Simulation summary

Cu$_{3}$VSe$_{4}$ in P-43m by r²SCANh → calculated energy band gap 1.63 eV
NpNbC$_{2}$ in R-3m by r²SCAN → mean surface energy of the equilibrium morphology 1.50 J/m2, degree of flatness of the equilibrium particle shape 1, equilibrium crystal shape (ECS) elongation 1.06, nanoparticle formation energy (size 5 nm) -0.355 eV per atom
FeNi$_{2}$Cu in P4/mmm by r²SCAN → bulk modulus K 195 GPa
Sn$_{3}$O$_{2}$Br$_{2}$ in Cmcm by r²SCAN+rVV10 → D$_{calc}$ 5.34 g/cm³, decomposition energy (negative if stable) 50 meV per atom, cohesive energy (E$_{coh}$) 3.87 eV per atom
MgHf$_{16}$Ni$_{31}$Al$_{16}$ in I-43m by r²SCAN → modulus of elasticity in shear 46 GPa, E-modulus 127 GPa
Gd$_{8}$AgGa$_{7}$O$_{24}$ in P1 by r²SCAN (remark: the magnetic order is undecided) → maximum magnetic moment on an individual atom 6.87 Bohr magnetons, μ$_{0M}$ 0.00 T, E(lowest non-FM order) − E(FM) -1 meV per magnetic atom
Tm$_{2}$O$_{2}$Te in I4/mmm by r²SCAN → average volume per atom 18.2 Å3/atom
RbKNaTlF$_{6}$ in P2$_{1}$ by r²SCAN → bulk modulus K 33 GPa
PbSeO$_{3}$ in P2$_{1}$/m by an optimally tuned hybrid (PBE-based, with a spin-orbit correction) → calculated lowest direct band gap minus fundamental band gap from the optimally tuned hybrid 0.00 eV
Ca$_{4}$Ga$_{7}$AlO$_{16}$ in Pm by r²SCAN → bulk modulus K 154 GPa
CoNiBeSi in P4mm by r²SCAN → E$_{form}$ -0.42 eV per atom
Cu2W4O13 in P-1, (101) surface by r²SCAN (remark: perhaps lowered by a distortion) → E$_{surf}$ 0.51 J/m2
CoNiGeAs in Pmn21 by r²SCAN+rVV10 → net spin moment 0.17 Bohr magnetons per atom
Sr$_{2}$SeF$_{2}$ in P-3m1 by HSE → net spin moment 0.00 Bohr magnetons per atom
Ba$_{6}$Sr$_{4}$V$_{6}$O$_{25}$ in P1 by r²SCAN → modulus of elasticity in shear 29 GPa, E-modulus 73 GPa
La16PtIr15O48 in P-1 by r²SCAN → bulk modulus K 200 GPa
β-Li$_{5}$AlO$_{4}$ by r²SCAN → average volume per atom 9.2 Å3/atom; vs expt.: volume 9.35 Å³/atom (diffraction)
CaBe$_{2}$Al$_{2}$N$_{4}$(130) surface in P4/m by r²SCAN → E$_{surf}$ 1.43 J/m2
HgGa2S3Br2 in Amm2, (010) surface by r²SCAN+rVV10 → semilocal ionisation potential IP = E$_{vac}$ − E$_{V}$ 6.99 eV, EA (semi-local DFT) 5.21 eV
MnCo$_{2}$B(120) surface in Pnma by r²SCAN → E$_{surf}$ 2.79 J/m2
Pd$_{3}$B$_{2}$(321) surface in Ia-3 by r²SCAN → E$_{surf}$ 1.30 J/m2
Sc$_{2}$Ni$_{2}$SnTe in I-42d by r²SCAN+rVV10 → bulk modulus K 109 GPa
GeSe2 in P42/nmc by HSE → calculated E$_{g}$^dir 1.88 eV, calculated band gap with SOC 1.88 eV; vs expt.: GeSe2 (P21/c): band gap 2.5 eV (crystalline); GeSe2 (amorphous): optical gap 2.2 eV (optical absorption)
NbSb3O8 in P-1 by r²SCAN → E$_{form}$ -1.89 eV per atom
Co$_{2}$N in Pbcn by r²SCAN → D$_{calc}$ 7.98 g/cm³, decomposition energy (negative if stable) 204 meV per atom, cohesive energy (E$_{coh}$) 4.55 eV per atom, DOS(E$_{F}$) 0.75 per eV per atom; vs expt.: Co2N (Pnnm): density 7.66 g/cm³ (X-ray density)
RaBa3O4 in Pm-3m by DFT-LDA → E$_{form}$ -2.76 eV per atom
Li2WO4 in R-3 by G0W0 with the Bethe-Salpeter equation (from r²SCAN) → calculated optical band gap (G0W0-BSE) 5.37 eV, lowest zero-momentum exciton energy E$_{X}$ (G0W0/BSE) 5.37 eV, calculated binding energy of the exciton associated with the optical gap 2.76 eV; vs expt.: optical gap 4.1 eV (direct allowed Tauc fit, UV-Vis Kubelka-Munk Tauc plot)
GeIrO$_{2}$ in P-3 by r²SCAN → average volume per atom 16.1 Å3/atom
AlSiTe(0001) surface in R-3m by r²SCAN+rVV10 → E$_{vac}$ − E$_{VBM}$ 5.12 eV
Mg21Ti6O26 in Fm-3m, neutral O vacancy by r²SCAN → net magnetic moment of the vacancy supercell relative to the pristine supercell 0.00 Bohr magnetons
Zn$_{3}$Al$_{4}$O$_{9}$ in C2/c by HSE → calculated E$_{g}$^dir 5.28 eV, D$_{calc}$ 5.03 g/cm³, decomposition energy (negative if stable) 219 meV per atom
PrPt4B in P6/mmm by r²SCAN → modulus of elasticity in shear 70 GPa, E-modulus 188 GPa